Computed values

KAuS (Cmcm), -2.4% uniaxial strain along [001]; GW (G0W0@PBE); computed E_g: 3.1 eV
BaSnCO (P3m1), at 4 GPa; GGA-PBE; computed E_g: 0.2 eV
Al2GaInAs3Sb (P21), pressurized to 1.5 GPa; HSE06; computed E_g: 1.5 eV
LiBiO3 (lithium bismuthate) (R-3); PBE+D3; computed E_g: 0.8 eV; vs experimental value: LiBiO3 (Pccn): optical gap = 1.7 eV (diffuse reflectance)
YTaO4 (yttrium orthotantalate) (P-4m2), pressurized to 16 GPa; GW (G0W0@PBE); computed E_g: 3.6 eV; vs experimental value: YTaO4 (phase not stated) at ambient pressure: optical gap = 5.0 eV (luminescence excitation spectrum)
BiSbSeTe2, freestanding sheet; PBE0@PBE; computed E_g: 1.7 eV
NbO2 (niobium(IV) oxide) (P42/mnm), with the lattice vectors of TiO2; r²SCAN; computed E_g: 0.0 eV; vs experimental value: unstrained NbO2 (I41/a): band gap = 0.88 eV
Ag5Ge2 (R-3m), +1% (10-10) biaxial strain, out-of-plane dimension fixed; RPBE; computed E_g: 0.0 eV
PtKCsF6 (F-43m), under uniaxial strain of +3% in the [111] direction; rSCAN; computed E_g: 3.2 eV
cubic barium titanium oxide, +2% (001) biaxial strain; GW (G0W0@PBE); computed E_g: 2.8 eV; vs experimental value: unstrained BaTiO3 (Pm-3m): band gap = 3.41 eV (thermal gap from high-temperature equilibrium conductivity (above 600 C), conductivity minimum vs PO2)
AlGaMgO4 (R3m); r²SCAN; computed E_g: 3.6 eV
CsICl2 (caesium dichloroiodide) (R-3m), [0001], [1-100] shear strain component = +4.5%; PBE0@PBE; computed E_g: 4.0 eV
InBi3S3Se3 (R3m), +2% (001) biaxial strain; r²SCAN+D4; computed E_g: 0.6 eV
Sn2S3Se (P3m1); HSE06@PBE; computed E_g: 1.5 eV
Ti3SrBa2O9 (P4mm), +3% (100) biaxial strain; HSE06; computed E_g: 3.3 eV
TaBiBa2O6 (Pmm2); HSE06@PBE; computed E_g: 3.1 eV; vs experimental value: TaBiBa2O6 (R-3): band gap = 3.2 eV (film, 40 nm, optical absorption)
Ga2LiNaSe4 (C2221), with the lattice vectors of NaLiAl2Se4; BLYP; computed E_g: 2.0 eV
ZrYNO2 (Pmma); HSE06@PBE; computed E_g: 2.2 eV
Zn3SnO4 (P3m1); PBE0@PBE; computed E_g: 1.3 eV
GeBi3SbS7 (P3m1), -3% biaxial strain in the (0001) plane, other dimensions held; rev-vdW-DF2; computed E_g: 0.4 eV
FeSi-type ruthenium monosilicide; GGA-PBEsol; computed E_g: 0.2 eV; vs experimental value: band gap = 0.26 eV (electrical transport)
AuAgSr2As2 (P-6m2); GGA-PBE; computed E_g: 0.0 eV
InMg (P4/mmm); WC; computed E_g: 0.0 eV
sinoite (disilicon dinitride oxide), +3% (001) biaxial strain; GGA-PBEsol; computed E_g: 4.5 eV
Sc2Ge2Te5 (P-3m1), under uniaxial strain of -1.2% in the [0001] direction; vdW-DF; computed E_g: 0.7 eV
beta-AlGaO3 (C2/m), +1.2% (010) biaxial strain; RPBE; computed E_g: 2.8 eV; vs experimental value: AlGaO3 (alloy, R-3c): band gap = 6.45 eV (film, XPS energy-loss onset)
Al2In2SbPAs2 (P1), P1-ordered, unlike-pair fraction 67%; LDA; computed E_g: 0.5 eV
NiCoSi4 (C2/m), -2.4% (001) biaxial strain; GGA-PBEsol; computed E_g: 0.0 eV
ordered In0.5Sc0.5N (P4/mmm); HSE03; computed E_g: 1.5 eV
MgO (magnesia), +1.5% (111) biaxial strain; HSE06@PBE; computed E_g: 6.2 eV; vs experimental value: unstrained MgO (Fm-3m): band gap = 7.8 eV (direct)
IrSb3 (iridium triantimonide) (Im-3); r²SCAN; computed E_g: 0.4 eV
ordered Ga0.5Al0.5N (P3m1), P3m1-ordered, unlike-pair fraction 38%; HSE06@PBE; computed E_g: 3.9 eV